DFT results

monoclinic Sn2GeSi5 (Cm, #8), neutral vacancy on the silicon sublattice (V_Si) (site 3 of 3), 32-atom supercell, referenced to the pure elements / PW91 (remark: doubtful: it includes the strain energy of another functional's geometry) / defect formation energy 1.78 eV
rhombohedral InGaSbAs (11-20) (R3m, #160), 4.3 Å thick / PBEsol / mean distance to the nearest neighbour 2.519 Å / distance between the film's outermost nuclei 2.807 Å / shortest distance between two atoms 2.443 Å
orthorhombic BC2N (P222_1, #17), neutral vacancy on the nitrogen sublattice (V_N), -0.8% biaxial (010) strain, 64-atom supercell, elemental reference states / r2SCAN / defect formation energy 4.75 eV
trigonal GaB2As3 (P3m1, #156), neutral lithium interstitial (Li_i), 24-atom supercell, referenced to the pure elements / optB88-vdW (remark: doubtful: it includes the strain energy of another functional's geometry) / defect formation energy 1.16 eV
orthorhombic YScInN3 (010) (Imm2, #44), 7.1 Å thick / PBE / electron affinity 2.70 eV
AlInN2 (Cm), C substituting for N (site 3 of 4), 1 in 16 / PET-OMAD-S (machine-learned potential) / substitution energy 3.53 eV
Zn2SO (P-4m2) / LDA (remark: doubtful: it includes the strain energy of another functional's geometry) / energy of mixing from ZnO and ZnS in the F-43m structure 102.6 meV/atom
orthorhombic LaAu2 (Imma, #74), neutral vacancy on the gold sublattice (V_Au), 24-atom cell, La-rich growth conditions / revPBE (remark: doubtful: it includes the strain energy of another functional's geometry) / defect formation energy 0.07 eV
trigonal AlBN2 (P3m1, #156), ε_biaxial = -1%, strain plane (0001) / PBE0@PBE / theoretical widest gap near the Fermi level 6.040 eV / theoretical gap between filled and empty levels 6.040 eV
Y2ScAlO6 (P-6m2) / PBEsol / static permittivity 18.6
BiNbTe4 (Pmn21) / SCAN / density of states within about 0.4 eV of the Fermi level 0.423 states/eV per atom
orthorhombic CoPt2Ni (Pmmm, #47) / PBE / net moment 0.86 μB/atom
orthorhombic Nb3CN2 (010) (Immm, #71), 4.4 Å thick / PBE / density of states within about 0.2 eV of the Fermi level 0.581 states/eV per atom
coesite (silicon dioxide) / r2SCAN / lattice constant a 7.149 Å / lattice constant b 12.40 Å / lattice constant c 7.138 Å; vs lab value: a = 7.143, c = 12.36 Å (coesite, 296 K, monoclinic setting with gamma = 120 deg, X-ray diffraction, on the paper's own axes)
monoclinic potassium molybdate(VI) (C2/m, #12) / r2SCAN / volume 18.1 Å³/atom; vs lab value: volume 18.21 Å³/atom (diffraction)
orthorhombic zinc dichloride (100) (Pna2_1, #33), 9.6 Å thick / PBE / ionization energy 7.10 eV